crystal & symmetry & system & expt. & functional & remark & result \\
\hline
ReMoS$_{2}$Se$_{2}$ & P3m1, trigonal & - & - & HSE06 & doubtful & largest spin moment on one atom 0.858 μB \\
InFeMg$_{4}$ & Cmcm, orthorhombic & - & - & PBE & - & largest spin moment on one atom 2.350 μB \\
manganese(II) oxide (MnO) & I$\bar{4}$m2, tetragonal & - & MnO (Fm-3m): ordered moment = 4.61 μB (for Mn, at 2 K, by neutron diffraction, on a powder) & PBEsol+U & - & largest spin moment on one atom 4.410 μB \\
MoHfSe2Te2 & - & two-dimensional crystal & - & HSE06 & doubtful: differences from other cells or methods may come from unequal k-meshes, smearings or other settings & largest spin moment on one atom 1.645 μB \\
Zr3Co2Al & Fd-3m & - & - & PBE & - & largest spin moment on one atom 0.000 μB \\
tetragonal Ga3MnY & P4/mmm & - & - & PBE & - & largest spin moment on one atom 2.940 μB \\
WV$_{3}$O$_{8}$ & P1, triclinic & using the Hf$_{3}$WO$_{8}$ cell parameters & - & HSE03 & - & largest spin moment on one atom 1.488 μB \\
Fe$_{2}$Sr$_{3}$O$_{5}$ & Immm, orthorhombic & (001) plane strained biaxially by +1% & Fe2Sr3O5 (Immm): ordered moment = 2.76 μB (for Fe, at 1.4 K, by neutron diffraction, on a powder) & HSEsol & - & largest spin moment on one atom 3.348 μB \\
CdNiCs$_{6}$O$_{2}$ & P$\bar{6}$m2, hexagonal & (10$\bar{1}$0) plane strained biaxially by -1.5% & - & PBEsol & doubtful: the cells may be in different spin or electronic states, so their differences needn't come from the stated change & largest spin moment on one atom 1.008 μB \\
MnCr$_{2}$Li$_{3}$O$_{6}$ & P$\bar{1}$, triclinic & - & - & r2SCAN & - & largest spin moment on one atom 3.710 μB \\
InSbNi$_{2}$O$_{6}$ & R3, rhombohedral & - & ordered moment = 1.89 μB (trigonal corundum-related Ni3TeO6 type, for Ni, 1.7 K, neutron powder diffraction) & PBE+U & - & largest spin moment on one atom 1.777 μB \\
Na2AgCrO3 & P-1 & - & - & PBE+U & - & largest spin moment on one atom 2.950 μB \\
Fe$_{2}$CsF$_{5}$ & C2/c, monoclinic & - & - & PBE+U & - & largest spin moment on one atom 3.780 μB \\
CuNi & Pmmn, orthorhombic & - & - & PBEsol & - & largest spin moment on one atom 0.240 μB; energy relative to the P-6m2 order 8.064 meV/atom \\
NbW$_{2}$VS$_{8}$ & Pmm2, orthorhombic & - & - & PBE+D3(BJ) & doubtful & largest spin moment on one atom 0.796 μB \\
Sr3Fe2O5Br2 & I4/mmm & +1.5% biaxial strain in the (001) plane & unstrained Sr3Fe2O5Br2 (I4/mmm): ordered moment = 4.08 μB (for Fe, 4 K, neutron powder diffraction) & HSE06 & not the ground state & largest spin moment on one atom 3.915 μB \\